Simulation summary

1. CuSbSe2O8 in Pm: PBE V/N 16.0 Å³/atom
2. CoCuGa3 in P3m1: PBE density of states within about 0.2 eV of the Fermi energy 0.300 states/eV per atom, ħω_p (directional average) 4.547 eV, Drude ħω_p (ab-plane component) 4.987 eV, unscreened plasma frequency along c 3.504 eV, product of resistivity and electron mean free path, averaged over directions 15.88 10⁻¹⁶ Ω m², product of resistivity and electron mean free path in the ab plane 13.31 10⁻¹⁶ Ω m²
3. thortveitite-type indium germanate in C2/m, +2% uniaxial strain along [010]: TPSS effective mass of electrons 0.24 m_0
4. rutile VO2 in P42/mnm: SevenNet-l3i5 (machine-learned potential) (remark: doubtful: it relaxed to a cell whose proportions differ from the given one's by over 8%) Debye temperature derived from elastic moduli 679.3 K [experiment: VO2 (phase not stated): Debye temperature 700 K (powder, calorimetric, insulating phase, evaluated at 150 K)]
5. AsInP2 in Cm: PET-OMat-S (machine-learned potential) Voigt–Reuss–Hill shear modulus 25.32 GPa, VRH-averaged elastic modulus E 61.70 GPa
6. Cs4HfSnCl12 in R-3m, +1.5% biaxial strain in the (10-10) plane: LDA V/N 28.0 Å³/atom
7. TiCo in R-3m: PBE V/N 13.6 Å³/atom
8. anatase-type ZrO2 in I41/amd: r2SCAN calculated energy band gap 4.53 eV [experiment: ZrO2 (phase not stated): band gap 5.8 eV (gate oxide)]
9. TiRuIrAl in P4mm, +2% uniaxial strain along [110]: r2SCAN (remark: without LO-TO splitting) highest optical phonon frequency at Γ 414 1/cm
10. Li2NiOF2 in P4/nmm: PBE+U maximum site-projected spin moment 1.750 μB
11. zinc-blende GaSb in F-43m: PBE Vickers hardness predicted by an empirical model 4.252 GPa, longitudinal wave speed cL in a polycrystal 3.940 km/s, polycrystalline shear wave velocity 2.306 km/s, Debye temperature derived from elastic moduli 244.9 K [experiment: Knoop hardness 4.4 GPa, longitudinal speed of sound 4.26 km/s (298 K), transverse speed of sound 2.52 km/s, Debye temperature 265 K]
12. K4BiNbCl12 in R-3m: MACE-MPA-0 (machine-learned potential) V/N 33.7 Å³/atom
13. TaMo in Cmmm: r2SCAN density of states within about 0.2 eV of the Fermi energy 0.691 states/eV per atom, avg. Fermi velocity vF 6.817 10⁵ m/s
14. CuZnAlBi2 in Pmmm: PBE E_form 0.29 eV/atom
15. HfPt7Si8 in Pm: MACE-MPA-0 (machine-learned potential) Voigt–Reuss–Hill shear modulus 53.14 GPa, VRH-averaged elastic modulus E 144.5 GPa, Poisson's ratio (Voigt–Reuss–Hill average) 0.359, longitudinal wave speed cL in a polycrystal 4.548 km/s, polycrystalline shear wave velocity 2.131 km/s, Debye temperature derived from elastic moduli 285.3 K
16. CsKSe in F-43m: HSE06@PBE calculated lowest direct band-gap energy E_dir 3.216 eV
17. HgTe (mercury telluride) in P3221: BLYP+D3(BJ) Voigt–Reuss–Hill shear modulus 24.56 GPa, VRH-averaged elastic modulus E 59.63 GPa, elastic modulus C33 68.24 GPa, elastic modulus C44 29.50 GPa, polycrystalline shear wave velocity 1.607 km/s, Debye temperature derived from elastic moduli 172.9 K [experiment: HgTe (F-43m): shear modulus 14.7 GPa, Young's modulus 39.4 GPa (290 K, Hill average from single-crystal stiffnesses); HgTe (sphalerite, F-43m): Debye temperature 144 K (0 K)]
18. HgCd2Zn2S5 in R3m, +3% biaxial strain in the (0001) plane, other dimensions held: PBEsol hole effective mass mh* harmonically averaged over directions 0.232 m_0, energy difference ΔE with respect to the unstrained lattice 16.91 meV atom⁻¹, mean biaxial stress (tension positive) 3.713 GPa
19. mullite-type Bi2Al4O9, -0.75% biaxial strain in the (001) plane: LAK hole effective mass mh* harmonically averaged over directions 1.813 m_0
20. TiSi2C3 in Imm2: rev-vdW-DF2 density of states within about 0.2 eV of the Fermi energy 0.432 states/eV per atom
21. 2H-gallium phosphide, +1.5% biaxial strain in the (11-20) plane: HSE06@PBE calculated energy band gap 2.01 eV [experiment: GaP (P63mc): band gap 2.19 eV (nanostructure, film, 10 K, photoluminescence excitation)]
22. YSc4In2N7 in Cm: MACE-MPA-0+D3(BJ) (machine-learned potential) (remark: without LO-TO splitting) highest optical phonon frequency at Γ 598 1/cm
23. ordered Mg0.4Zn0.6Te in Imm2: PBEsol V/N 29.9 Å³/atom
24. Na3PS4 in P-421c, at 6 GPa: LDA volume strain εV -12.91 %
25. NbWSe4, two-dimensional crystal, +1% biaxial strain in its plane: PBEsol average nearest-neighbor distance 2.543 angstrom, vertical distance between the top and bottom atoms 3.370 angstrom, minimum distance from W to its nearest neighbors 2.529 angstrom, longest center-to-vertex distance in the W coordination polyhedron 2.551 angstrom
26. B1 lithium fluoride, at 2.5 GPa: rSCAN V/N 7.6 Å³/atom [experiment: LiF (Fm-3m) at ambient pressure: volume 8.17 Å³/atom (diffraction)]
27. La2SSe2 in P-6m2, +2.4% biaxial strain in the (10-10) plane: PBE (remark: without LO-TO splitting) highest optical phonon frequency at Γ 308 1/cm
28. LiCo2GaO4 in C2/m, +2% biaxial strain in the (001) plane: PBEsol energy difference ΔE with respect to the unstrained lattice 4.359 meV atom⁻¹, mean biaxial stress (tension positive) 3.620 GPa
29. LaGaAlSb3 in P3m1: PBEsol (remark: doubtful: the gap is so narrow that the bands may be inverted) effective mass of electrons 0.05 m_0
30. Li2VNbO6 in R-3, on the lattice of Li2TaNbO6: HSEsol calculated lowest direct band-gap energy E_dir 2.370 eV
31. ordered Si0.5Sn0.5 in Cm, +1.5% uniaxial strain along [010], other dimensions held: GFN1-xTB (tight binding) energy difference ΔE with respect to the unstrained lattice 1.980 meV atom⁻¹, σ_uniaxial (tensile > 0) 1.590 GPa
32. CaPbHf2O6 in P4/mmm: PBE (remark: doubtful: it includes the strain energy of another functional's geometry) E_form -2.95 eV/atom